Simulation summary

SevenNet-0 (machine-learned potential) predicts that CsTiSe2 [C2/c] has a Debye temperature (elastic) of 115.8 K.

MACE-MPA-0 (machine-learned potential) gives the (100) surface of CoPdP [P4/nmm] (5.3 Å film) a surface energy per unit area of 1.56 J m-2.

MGGAC gives BaCa4Zn [P4/mmm] a near-Fermi-level density of states (DOS, window half-width ≈ 0.2 eV) of 1.070 states/eV per atom.

HSE06 gives substitutional silver on the hafnium site (Ag_Hf) in HfNi2Si2 [I4/mmm] (sublattice concentration 1/5) a near-Fermi-level density of states (DOS, window half-width ≈ 0.4 eV) of 0.369 states/eV per atom.

PBEsol predicts that substitutional copper on the cobalt site (Cu_Co) in BaGd2CoO5 [Immm] (sublattice concentration 1/4) has a lattice parameter a of 3.675 Å, a cell length b of 5.783 Å, a c of 11.56 Å, a mean distance between the dopant and its 2 nearest neighbours of 1.854 Å and a relative change in volume per atom of 0.406 %.

LDA predicts that the (10-11) facet of Mn2Te3 [P6_3/mcm] (film thickness 8.1 Å) has an E_vac − EF of 4.73 eV.

r2SCAN+SOC predicts that Bi substituting for Y (3-fold site) in Y3InN2 [P63/mmc] (1 in 18) (remark: doubtful: it includes the strain energy of another functional's geometry) has a ΔE_sub of 2.59 eV.

WC predicts that the (010) facet of Sr4Ca3Zn2 [C2/m] (film thickness 8.5 Å) (remark: doubtful: it includes the strain energy of another functional's geometry) has a surface energy per unit area of 0.70 J m-2.

HISS gives a two-dimensional (2D) nanosheet of ScBi2SbSe6 a theoretical largest energy gap near the Fermi level of 1.552 eV and a theoretical energy separation between the highest filled and lowest empty states of 1.552 eV.

SevenNet-l3i5 (machine-learned potential) predicts that Hf2TaMoSi2 [Pmc21] has a bulk modulus B0 of 171 GPa.

HSE06 gives a neutral germanium vacancy (V_Ge) (next to 3 Co, 2 Ge and 6 Pd) in PdCoGe [P-62m] (27-atom host supercell) (remark: not the ground state) a near-Fermi-level density of states (DOS, window half-width ≈ 0.4 eV) of 0.239 states/eV per atom, a degree of spin polarisation around EF of -21.78 % and a largest atomic spin magnetic moment of 2.013 μB.

PBEsol gives the (100) facet of CdHg4Te5 [Imm2] (film thickness 9.2 Å) (remark: doubtful: the cells may differ in a second way, such as a distortion that only some of them made, so their differences needn't come from the stated change) an ionization potential of 4.95 eV.

LAK predicts that InGaNb2O8 [P2] (remark: doubtful: it includes the strain energy of another functional's geometry) has a mixing energy relative to InNbO4 and GaNbO4 in the P2/c structure of 15.24 meV atom⁻¹.

SCAN+rVV10 gives the (10-10) facet of ScS [P6_3/mmc] (film thickness 9.2 Å) a theoretical energy band gap of 0.00 eV. In experiments on bulk ScS (Fm-3m), the band gap is 0 eV (metallic, no gap).

r2SCAN predicts that MgTaN2 [I4_1/amd] has a lattice parameter a of 4.287 Å and a c of 8.846 Å.

LDA predicts that substitutional bismuth on the lead site (Bi_Pb) (site 1 of 4) in Pb7Se2Te5 [P-1] (sublattice concentration 1/14) (remark: doubtful: it includes the strain energy of another functional's geometry) has a ΔE_sub of 0.94 eV.

r2SCAN+rVV10 predicts that Tl3ClBr2 [Immm] has a theoretical energy band gap of 2.34 eV.

PBEsol predicts that SrMgAg [P4/nmm] has a formation energy of -0.23 eV per atom.

LDA gives the (010) facet of InGa2BAs4 [Cm] (film thickness 5.9 Å) a theoretical energy band gap of 0.16 eV.

MACE-MPA-0 (machine-learned potential) gives a neutral tantalum vacancy (V_Ta) (site 1 of 2) in Ta2NbWSi8 [P2/m] (24 atoms per supercell, pure elements as reference) a defect formation enthalpy ΔHf of 3.38 eV.

r2SCAN gives a neutral aluminum-on-cobalt antisite defect (Al_Co) (site 3 of 3) in TaMoCo5Al [Amm2] (32 atoms per supercell, pure elements as reference) a defect formation enthalpy ΔHf of -0.11 eV.

r2SCAN predicts that ScInZnSe3 [P2_1/m] has a lattice parameter a of 7.997 Å, a cell length b of 3.933 Å and a c of 10.62 Å.

LDA gives the (11-20) surface of Pb3Sn2Se5 [R-3m] (4.3 Å film) (remark: doubtful: it includes the strain energy of another functional's geometry) a surface energy per unit area of 0.34 J m-2.

TASK gives a two-dimensional (2D) nanosheet of WMo2SSe5 [Cm] (number of layers: 1) a theoretical minimum direct energy gap of 1.811 eV.